According to LAK, strontium indium niobium oxide (Sr2InNbO6) [P4/mmm, tetragonal] has a calculated E_g^dir of 2.138 eV.
At the r²SCAN+rVV10 level, a two-dimensional (2D) nanosheet of TaTeSe shows a calculated electronic band gap of 0.0 eV.
According to PET-OMat-S+D3(BJ) (machine-learned potential), molybdenum sulfide selenide [P-3m1, trigonal] (biaxially strained by +1.6% in the (0001) plane) has a volume of 19 Å^3/atom.
At the GLLB-SC level, a sheet of Hf2ZrS6 shows a calculated electronic band gap of 2.3 eV.
Measurements on Nb (Im-3m) find a longitudinal speed of sound of 5068 m/s (293 K), a transverse speed of sound of 2092 m/s (293 K) and a Debye temperature of 277 K (calorimetric, low-temperature specific heat). According to GFN1-xTB (tight binding), niobium has a polycrystalline longitudinal elastic wave velocity v_l of 4.269 km/s, a transverse sound velocity v_t of the polycrystalline aggregate of 2.092 km/s and a Θ_D (elastic) of 261.8 K.
According to PBE+U, sodium mercury nickel fluoride (NaHg2NiF7) [Imma, orthorhombic] has a volume of 15 Å^3/atom.
At the SevenNet-l3i5+D3(BJ) (machine-learned potential) level, ordered Ba0.5Ca0.5TiO3 [Amm2, orthorhombic] shows a volume of 12 Å^3/atom.
According to PET-OMat-S (machine-learned potential), barium zirconium titanium oxide (Ba3ZrTi2O9) [Pmm2, orthorhombic] (ε_[010] = -0.8%, uniaxial) has a volume of 14 Å^3/atom.
At the DFT-LDA level, tin zinc oxide (SnZnO2) [R-3m, rhombohedral] (at p = 12 GPa) shows a volume of 11 Å^3/atom.
At the DFT (PBEsol) level, copper zinc oxide (CuZnO2) [R-3m, rhombohedral] shows a lowest zone-center optical phonon frequency (negative if imaginary) of -99.09 cm⁻¹.
At the DFT (PBE) level, HgCdAsCl [P3m1, trigonal] shows a D(E) averaged from about 0.2 eV below to about 0.2 eV above E_F of 0.160 states/eV per atom.
According to DFT (PBE), NbBaAsO6 [P312, trigonal] (remark: without LO-TO splitting) has an ω_max(Γ) of 708 cm⁻¹.
At the DFT (PBEsol) level, ZnSeO3 [Pbca] shows a distance from Se to its farthest first-shell neighbor of 1.758 angstrom.
According to PBE0@PBE, Sn3S5Se [P3m1, trigonal] (+2% uniaxial deformation along [11-20], cell otherwise fixed) has a calculated electronic band gap of 2.1 eV.
At the DFT (PBE) level, ordered HgTe0.5S0.5 [R-3m, rhombohedral] shows a Θ_D (elastic) of 136.9 K.
At the LDA (VWN) level, B2 PdMg shows a D(E) averaged from about 0.2 eV below to about 0.2 eV above E_F of 0.424 states/eV per atom, a ħω_p (directional average) of 7.605 eV and a ρ_0λ averaged over transport directions of 8.063 10⁻¹⁶ Ω m².
Measurements on GaSb (F-43m) find a highest zone-centre phonon of 226 cm⁻¹ (by Raman scattering, on a bulk sample). According to PET-OMat-S+D3(BJ) (machine-learned potential), zinc-blende GaSb [F-43m] (+1.5% biaxial strain in the (110) plane) (remark: without LO-TO splitting) has an ω_max(Γ) of 218 cm⁻¹.
In the lab, PbFCl (P4/nmm) shows an optical gap of 4.59 eV (single crystal, transmission edge). According to HSE06@PBE, PbFCl [F-43m, cubic] has a calculated E_g^dir of 5.111 eV.
At the DFT (PBE) level, ordered Hg0.5Zn0.5Te [R3m, rhombohedral] (remark: without LO-TO splitting) shows an ω_max(Γ) of 163 cm⁻¹.
Experiment gives NbO2 (I41/a) at ambient pressure a band gap of 0.88 eV. According to r²SCAN+rVV10, rutile niobium dioxide [P4_2/mnm, tetragonal] (at p = 9 GPa) has a calculated electronic band gap of 0.0 eV.
At the DFT-LDA level, 2H-Si0.5Ge0.5 (ε_[0001] = -3.6%, uniaxial) shows a volume of 20 Å^3/atom.
At the DFT (PBE) level, yttrium scandium indium nitride (YScInN3) [P3m1, trigonal] shows an average ε_∞ of 9.205 and a zero-frequency electronic refractive index (directional average) of 3.034.
At the DFT-LDA level, cadmium carbide (Cd2C) [Fm-3m, cubic] shows a VRH Poisson's ratio of 0.332, a polycrystalline longitudinal elastic wave velocity v_l of 4.493 km/s, a transverse sound velocity v_t of the polycrystalline aggregate of 2.255 km/s and a Θ_D (elastic) of 300.8 K.
At the DFT (PBEsol) level, Ta3W2C5 [C2/m] (-1.5% biaxial strain in the (001) plane) shows an a-axis lattice constant of 10.19 angstrom, a length of lattice vector b of 3.062 angstrom, a length of lattice vector c of 7.691 angstrom, a ρ of 15.41 g/cm3, an average nearest-neighbor distance of 2.167 angstrom and a minimum first-shell coordination distance d_min of Ta of 2.164 angstrom.